First-principles data

* trigonal Te [P3121], +2.25% uniaxial strain along [1-100]: PET-OMAD-S (machine-learned potential) volume per atom 32 Å3/atom; vs lab value: unstrained Te (P3121): volume 34.00 Å³/atom (diffraction)
* cubic Bi [No. 225]: LDA volume per atom 31 Å3/atom; vs lab value: Bi (R-3m): volume 35.38 Å³/atom (diffraction)
* cubic Zr-Al compound Zr3Al [No. 223]: PET-OMAD-S (machine-learned potential) volume per atom 21 Å3/atom; vs lab value: Zr3Al (Pm-3m): volume 21.18 Å³/atom (diffraction)
* cubic Fe [No. 225]: PBE (remark: doubtful) volume per atom 10 Å3/atom; vs lab value: volume 11.58 Å³/atom (diffraction)
* rhombohedral TaTiCSi [No. 160]: PET-OMAD-S (machine-learned potential) volume per atom 13 Å3/atom
* cubic lanthanum iron antimonide LaFe4Sb12 [No. 204], under biaxial strain of +1.5% in the (111) plane: PBEsol volume per atom 22 Å3/atom
* cubic Ir-Al compound IrAl2 [No. 225]: r2SCAN volume per atom 17 Å3/atom
* trigonal AuInB2C2 [No. 164], under 3 GPa pressure: PBEsol volume per atom 11 Å3/atom
* monoclinic InGaPSb [No. 6], under uniaxial strain of -2.25% in the [100] direction: PET-OMAD-S (machine-learned potential) volume per atom 27 Å3/atom
* tetragonal TeMoO6 [No. 123]: PBE volume per atom 14 Å3/atom
* ZnTe [F-43m], -1.6% uniaxial strain along [001]: RPBE volume per atom 30 Å3/atom; vs lab value: unstrained ZnTe (F-43m): volume 28.22 Å³/atom (diffraction)
* monoclinic bismuth manganese telluride BiMnTe3 [No. 12]: rev-vdW-DF2 volume per atom 30 Å3/atom
* tetragonal Mg4SSeTe2 [No. 123]: PBE volume per atom 23 Å3/atom
* orthorhombic ordered Mg0.5Zn0.5O [No. 26], under uniaxial strain of -2% in the [100] direction: PET-OMat-S+D3(BJ) (machine-learned potential) volume per atom 12 Å3/atom
* rhombohedral indium gallium aluminum arsenide In2Ga2AlAs5 [No. 160], R3m chemical order, 21% hetero-pairs: MACE-MPA-0 (machine-learned potential) volume per atom 26 Å3/atom
* tetragonal tin cadmium oxide SnCdO2 [No. 99]: rev-vdW-DF2 volume per atom 17 Å3/atom